With LAK, we obtain for SrPbH4 (P-6m2, no. 187) (remark: doubtful) a near-Fermi-level density of states (DOS, window half-width ≈ 0.2 eV) of 0.037 states/eV per atom.
Calculations on HfSn2GeO8 (Pmmm, no. 47) (+0.8% equibiaxial strain in (100)) with DFT-PBEsol yield a distance from germanium to the furthest atom in its first coordination sphere of 1.980 Å and an out-of-plane strain ε_⊥ for the (100) orientation of -0.521 %.
Calculations on K3TaNb2O9 (Cm, no. 8) (-2% equibiaxial strain in (100)) with DFT-PBE (remark: doubtful) yield a hole conductivity effective mass (directional harmonic mean) of 1.516 m_e.
With DFT-HSE06, we obtain for a freestanding sheet of zirconium dibromide an ionisation energy of 4.8 eV.
With rVV10, we obtain for InB3N4 (P-6m2, no. 187) a volume per atom of 13 Å^3/atom.
With revPBE, we obtain for cubic perovskite barium ruthenate (ε_[111] = -1%, uniaxial) (remark: doubtful) a total magnetic moment per atom of 0.3 Bohr magnetons per atom. In the lab, unstrained BaRuO3 (3C cubic perovskite, Pm-3m) shows a saturation moment per atom of 0.16 μB.
Calculations on LuAlN2 (I41/amd, no. 141) with PET-OMat-S (machine-learned potential) yield a volume per atom of 11 Å^3/atom.
Calculations on Al4As3Sb (Pmm2, no. 25) with PET-OMat-S (machine-learned potential) yield a formation energy from the elements of -0.4 eV atom⁻¹.